First-principles data

m-HfO2, under biaxial strain of -2.25% in the (001) plane / PBEsol / cell volume per atom 11.0 Å^3/atom [experiment: unstrained HfO2 (P21/c): volume 11.53 Å³/atom (diffraction)]
D022 Al3Ti / PW91 / cell volume per atom 16.0 Å^3/atom
Cr3Mo4TiN8 (P3m1) / r2SCAN / cell volume per atom 9.3 Å^3/atom
hcp Cu / ADP (force field) / cell volume per atom 11.8 Å^3/atom [experiment: Cu (Fm-3m): volume 11.81 Å³/atom (diffraction)]
HgCd3S2Se2 (P3m1) / r2SCAN / cell volume per atom 27.3 Å^3/atom
W7Mo (P-4m2), +0.8% uniaxial strain along [001] / EAM (force field) / cell volume per atom 16.7 Å^3/atom
ordered CoGa0.5Al0.5 (P4/mmm), under biaxial strain of -1% in the (110) plane / PBE / cell volume per atom 11.7 Å^3/atom
Li4Nb3Mn3Te2O16 (Cm), +2.4% uniaxial strain along [010] / PET-OMat-S (machine-learned potential) (remark: not the ground state) / cell volume per atom 12.9 Å^3/atom
ordered SnZr0.5Ti0.5O3 (P4mm) / PBE / cell volume per atom 14.3 Å^3/atom
ordered In0.25Ga0.75As (P-43m) / GFN1-xTB (tight binding) / cell volume per atom 24.3 Å^3/atom
NbRuBa2O6 (Fm-3m) / PBE / cell volume per atom 13.6 Å^3/atom
NbBiBa2O6 (P4/mmm), 3 GPa / PBE / cell volume per atom 15.8 Å^3/atom
Si6Ge5Sn (P3m1) / MACE-MPA-0 (machine-learned potential) / cell volume per atom 22.7 Å^3/atom
zinc-blende SiGe (F-43m) / PET-MAD-S 1.6 (machine-learned potential) / cell volume per atom 21.4 Å^3/atom
InGaN2 (I-42d) / MACE-MPA-0 (machine-learned potential) / cell volume per atom 13.7 Å^3/atom
AlTh (Cmcm), under uniaxial strain of +3.6% in the [100] direction / PBEsol / cell volume per atom 26.2 Å^3/atom